{"compound": "LaCu₂HgSi", "space_group": "I4mm, no. 107", "system": "on the lattice of LaZn2HgSi", "method": "DFT-r2SCAN", "density of electronic states g(E) within roughly 0.2 eV on either side of the Fermi level [states/eV per atom]": 0.487}
{"compound": "Ru₂TaNbN₄", "space_group": "P3m1, no. 156", "method": "v2-sregTM", "density of electronic states g(E) within roughly 0.2 eV on either side of the Fermi level [states/eV per atom]": 0.462}
{"compound": "copper", "space_group": "Fm-3m, no. 225", "system": "+1.5% biaxial strain in the (110) plane", "method": "DFT-r2SCAN", "density of electronic states g(E) within roughly 0.2 eV on either side of the Fermi level [states/eV per atom]": 0.288, "avg. Fermi velocity vF [10⁵ m/s]": 11.36, "free-carrier plasma energy averaged over all directions [eV]": 9.189, "⟨ρλ⟩ (orientational average) [10⁻¹⁶ Ω m²]": 6.661, "strain-induced change in total energy [meV atom⁻¹]": 4.832, "mean in-plane stress σ∥ (positive = tensile) [GPa]": 4.140, "measured": "unstrained Cu (Fm-3m): plasma energy 8.8 eV (Drude fit to optical data)"}
{"compound": "BaRh2GeAs", "space_group": "I4mm", "system": "+3% biaxial strain in the (001) plane, other dimensions held", "method": "DFT (LDA)", "density of electronic states g(E) within roughly 0.2 eV on either side of the Fermi level [states/eV per atom]": 0.606}